Simulation summary

| formula | symmetry | system | theory | remark | theoretical band gap Eg [eV] | measured |
|---|---|---|---|---|---|---|
| AlGa2InAs2P2 | Pm, #6 | 1 + 1 superlattice | GW (G0W0@PBE) | - | 1.17 | - |
| SnTiSe4 | I-4, #82 | 1 + 1 superlattice | PBE0 | - | 2.00 | - |
| Nb2S2TeSe | R3m, #160 | 1 + 1 superlattice | rev-vdW-DF2 | - | 0.00 | - |
| NbTaTiC3 | P3m1, #156 | - | revPBE | - | 0.00 | - |
| MoCrN2 | P-3m1, #164 | - | DFT-LDA | doubtful | 0.00 | - |
| C | - | isolated sheet | HSE06 hybrid DFT | - | 0.00 | - |
| RuCr2NbC2 | P4mm, #99 | - | DFT-LDA | - | 0.00 | - |
| GaInSeTe | - | isolated sheet, two layers, parallel, Se over a hollow | rev-vdW-DF2 | doubtful: the gap is so narrow that the bands may be crossed or inverted | 0.14 | - |
| TaSSe | - | isolated sheet, two layers, parallel, Se over Ta | PBE+D3(BJ) | - | 0.00 | - |
| Th2SiGeTe2 | P4/mmm, #123 | 1 + 1 superlattice | DFT (PBEsol) | - | 0.00 | - |
| Au3RbPBr | P3m1, #156 | - | TPSS | - | 0.18 | - |
| InTe | - | isolated sheet, two layers, turned 180°, Te over Te | DFT-LDA | - | 1.08 | - |
| WTe2 | - | sheet | DFT-LDA | - | 1.09 | - |
| RhGe | Pnma | - | DFT (PBE) | - | 0.00 | band gap 0 eV (a metal, no gap) |
| GaInSb2 | P3m1, #156 | 1 + 1 superlattice | r2SCANh | - | 0.20 | Ga0.5In0.5Sb (alloy, F-43m): band gap 0.43 eV |
| PbI2 | - | isolated sheet, two layers, parallel, I over Pb | HSEsol | - | 3.11 | - |
| GaAlN2 | Pmc2_1, #26 | 1 + 1 superlattice | HSE06@PBE | - | 4.13 | - |
| AlGaSe3 | Cc, #9 | - | r2SCAN+rVV10 | - | 1.70 | - |
| PbAl2BaSi | P3m1, #156 | - | DFT (PBE) | - | 0.00 | - |
| cubic Laves phase Ni2Hf | - | - | DFT-LDA | - | 0.00 | - |
| AlGaScBP4 | Pm, #6 | 1 + 1 superlattice | r2SCAN meta-GGA | - | 0.96 | - |
| Cr2Ti2CN3 | Cmm2, #35 | 2 + 2 superlattice | DFT (PBEsol) | - | 0.00 | - |
| Bi2Te2Se | - | isolated sheet | revPBE+D3(BJ) | - | 0.96 | - |
| SrTiO3 | P4mm | - | GW (G0W0@PBE) | - | 3.37 | SrTiO3 (Pm-3m): band gap 3.26 eV (an indirect gap, at a low temperature, by optical absorption, on a single crystal) |